Simulation summary

1. BaMg2Sb2 (barium magnesium antimonide) [P4/nmm, no. 129]: PET-OMat-S (machine-learned potential) volume per atom 31 Å^3/atom [experiment: BaMg2Sb2 (P-3m1): volume = 31.92 Å³/atom (diffraction)]
2. W3Se4S2, nanosheet: HSE06 (remark: doubtful: it includes the strain energy of another functional's geometry) alloy formation energy referenced to the corresponding WS2 and WSe2 sheets -1.212 meV atom⁻¹
3. PbPd2As2 (lead palladium arsenide) [P4/nmm, no. 129], neutral lead-on-palladium antisite defect (5-fold site), 30-atom supercell, elemental reference states: PBE formation energy E_f 1.5 eV
4. BiF3 (bismuth fluoride) [Pm-3m, no. 221]: PBEsol volume per atom 23 Å^3/atom [experiment: BiF3 (Fm-3m): volume = 12.09 Å³/atom (295 K, diffraction)]